First-principles data

DFT-PBEsol gives Al3PAsSb [Cm, monoclinic] (remark: doubtful) a hole effective mass mh* harmonically averaged over directions of 0.404 m_0.
DFT-PBEsol gives ScBi2RuO6 [R3, rhombohedral] a near-Fermi-level density of states (DOS, window half-width ≈ 0.2 eV) of 0.481 states/eV per atom, a spin polarization near the Fermi level of -95.68 % and a maximum local spin moment of 0.746 μB.
DFT-HSE06 gives WSnS4 [P-6m2, hexagonal] (-2.4% equibiaxial strain in (0001)) a calculated VBM–CBM gap of 0.8 eV.
DFT-PBE gives spinel cadmium thiochromite (AFM, alternating (001) planes) a V/N of 19 Å³ per atom. Experiment gives CdCr2S4 (Fd-3m) a volume of 19.05 Å³/atom (diffraction).
MACE-MPA-0 (machine-learned potential) gives CsRbNiF6 [F-43m, cubic] (remark: without LO-TO splitting) a top zone-centre optical mode of 502 1/cm.
DFT-PBE gives B2NAs [P3m1, trigonal] (lattice fixed to that of B2NP) a near-Fermi-level density of states (DOS, window half-width ≈ 0.2 eV) of 0.070 states/eV per atom.
PBE+D3(BJ) predicts that CdHgZn2Te4 [I-4, tetragonal] (remark: doubtful: it includes the strain energy of another functional's geometry) has an E_f of -0.3 eV atom⁻¹.
r2SCAN+rVV10 predicts that Fe4SbAs [P4mm, tetragonal] has a near-Fermi-level density of states (DOS, window half-width ≈ 0.2 eV) of 0.711 states/eV per atom, a spin polarization near the Fermi level of -43.23 % and a maximum local spin moment of 2.777 μB.
r2SCAN+SOC predicts that Ti3NbO8 [P2/m, monoclinic] (-1.5% equibiaxial strain in (100)) (remark: doubtful) has a near-Fermi-level density of states (DOS, window half-width ≈ 0.4 eV) of 0.298 states/eV per atom.
DFT-PBE predicts that CdSn4S5 [I4/mmm, tetragonal] has a V/N of 25 Å³ per atom.
CHGNet 0.3.0 (machine-learned potential) gives M'-YTaO4 [P2/c] a V/N of 13 Å³ per atom. In experiments on it, the volume is 12.22 Å³/atom (diffraction).
DFT-PBEsol predicts that TaGeSi [P3_212, trigonal] (+1% equibiaxial strain in (11-20)) has a near-Fermi-level density of states (DOS, window half-width ≈ 0.2 eV) of 0.395 states/eV per atom, a ΔE vs. the undeformed cell of 3.934 meV per atom and an average in-plane stress (tensile positive) of 4.215 GPa.